Simulation summary

Task: estimate the r2SCAN meta-GGA result for SrPbSnTiO6 (I-4, #82) (+1.5% equibiaxial strain in (100)).
Answer: mh* (harmonic average over directions) 1.169 m_e

Q: What does DFT-LDA give for W2Mo (Cmme, #67) (+3.6% equibiaxial strain in (001))?
A: The DOS near EF (about ±0.2 eV) is 0.531 states/eV per atom, the strain energy is 59.94 meV atom⁻¹ and the average in-plane stress (σxx + σyy)/2 (tensile > 0) is 16.52 GPa.

Q: What does vdW-DF2 give for Cd3SeTe2 (P3m1, #156)?
A: The volume per atom is 38 Å3/atom.

Task: estimate the DFT (PBEsol) result for YBi2 (Cmce, #64).
Answer: DOS near EF (about ±0.4 eV) 0.425 states/eV per atom

Task: estimate the PET-OMat-S+D3(BJ) (machine-learned potential) result for Si2GeO6 (C222, #21) ([100] axis strained by +1.6%, remaining dimensions unchanged).
Answer: strain energy 2.252 meV atom⁻¹ and uniaxial stress (+ tensile, − compressive) 3.021 GPa

Task: estimate the rSCAN result for GeSi2 (P-3m1, #164) (-1.2% [1-100] uniaxial strain).
Answer: volume per atom 21 Å3/atom

Task: estimate the DFT-LDA result for CaSrHf2O6 (P4/mmm, #123) (at 3 GPa).
Answer: volume per atom 13 Å3/atom

Task: estimate the DFT (PBEsol) result for a sheet of CdPSe3 (biaxial strain ε∥ = +1%).
Answer: IP 5.6 eV

Task: estimate the MS2 result for ordered SnSe1.25Te0.75 (Pm, #6) (keeping the W4Se5Te3 lattice).
Answer: DOS near EF (about ±0.4 eV) 0.386 states/eV per atom

Task: estimate the DFT-LDA result for Sr3NbRu2O9 (Cmmm, #65) (+2% equibiaxial strain in (001)).
Answer: total magnetic moment per atom 0.0 μ_B/atom

Task: estimate the HSE06@PBE result for Li4SrSe2Br2 (P4/mmm, #123) (-0.75% [110] uniaxial strain).
Answer: calculated minimum direct band gap 3.718 eV

Q: What does HSE06@PBE give for ordered Sn0.125Si0.875 (P-4m2, #115)?
A: The calculated band gap Eg is 0.8 eV.

Task: estimate the DFT-LDA result for NaSbTe2 (R-3m, #166) ([0001] axis strained by +3.6%, remaining dimensions unchanged) (remark: doubtful).
Answer: mh* (harmonic average over directions) 0.656 m_e

Q: What does DFT (PBE) give for Na2MnCl4 (Pbam, #55) (-1.5% [001] uniaxial strain)?
A: The total magnetic moment per atom is 0.7 μ_B/atom.

Q: What does DFT (PBEsol) give for Mg2Co3O5 (Imm2, #44)?
A: The DOS near EF (about ±0.2 eV) is 0.639 states/eV per atom, the spin polarisation of the electronic states near the Fermi level is -93.44 % and the largest on-site spin moment is 2.503 μB.

Task: estimate the PET-MAD-S 1.6 (machine-learned potential) result for GaAlAsSb (R3m) (+3% biaxial strain in the (0001) plane).
Answer: strain energy 18.27 meV atom⁻¹ and average in-plane stress (σxx + σyy)/2 (tensile > 0) 3.623 GPa

Task: estimate the r2SCAN+rVV10 result for manganese phosphorus trisulfide (C2/m, #12) (+1.5% [010] uniaxial strain).
Answer: largest on-site spin moment 4.382 μB, strain energy 1.367 meV atom⁻¹ and uniaxial stress (+ tensile, − compressive) 1.452 GPa
Experiment gives unstrained MnPS3 (monoclinic layered, antiferromagnetic, C2/m) an ordered moment of 4.43 μB (for Mn, neutron powder diffraction).

Q: What does r2SCAN+rVV10 give for ordered Ga0.75Al0.25N (P3m1, #156)?
A: The volume per atom is 11 Å3/atom.

Task: estimate the DFT (PBEsol) result for PbSiGe2 (R3m, #160) (-3% [1-100] uniaxial strain).
Answer: calculated band gap Eg 0.0 eV

Task: estimate the DFT-LDA result for CaSn (Cmcm, #63).
Answer: volume per atom 28 Å3/atom

Task: estimate the DFT (PBEsol) result for ordered Sc0.5Ga0.5N (Pna21, #33).
Answer: calculated minimum direct band gap 3.227 eV

Task: estimate the SevenNet-l3i5 (machine-learned potential) result for TiMoN2 (P4/mmm, #123).
Answer: elastic stiffness c11 290.0 GPa, elastic stiffness c12 290.8 GPa, elastic stiffness c13 158.5 GPa, elastic stiffness c33 562.8 GPa and elastic stiffness c44 12.91 GPa

Task: estimate the WC result for WMnB8 (P2/m, #10) (remark: doubtful: it includes the strain energy of another functional's geometry).
Answer: E_form -0.3 eV atom⁻¹

Task: estimate the r2SCAN meta-GGA result for W5Mo2 (Fmmm, #69) ([010] axis strained by +3.6%, remaining dimensions unchanged) (remark: doubtful).
Answer: strain energy 29.81 meV atom⁻¹